Computed values

formula & symmetry & case & measured & functional & remark & mean atomic volume [Å^3/atom] \\
\hline
Fe3Pt2Ni & No. 123 & - & - & DFT (PBEsol) & not the ground state & 12.8 \\
ordered Mg0.5Cd0.5S0.5Te0.5 & No. 156 & +2% (0001) biaxial strain & - & PET-OMAD-S (machine-learned potential) & - & 29.1 \\
cubic perovskite potassium germanium triiodide & - & - & - & DFT (r2SCAN) & - & 41.3 \\
NiFe & R-3m & - & NiFe (P4/mmm): volume = 11.49 Å³/atom (diffraction) & EAM (force field) & - & 11.3 \\
Ag3AuCu2Sn2 & No. 38 & pressurized to 15 GPa & - & LAK & - & 16.5 \\
MoNb2N3 & No. 164 & - & - & SevenNet-l3i5 (machine-learned potential) & doubtful: it relaxed to a cell whose proportions differ from the given one's by over 8% & 10.7 \\
In3P2As & No. 156 & - & - & MACE-MPA-0 (machine-learned potential) & - & 27.6 \\
BaSrHf2O6 & P4/mmm & +1.6% biaxial strain in the (001) plane & - & DFT (r2SCAN) & - & 14.5 \\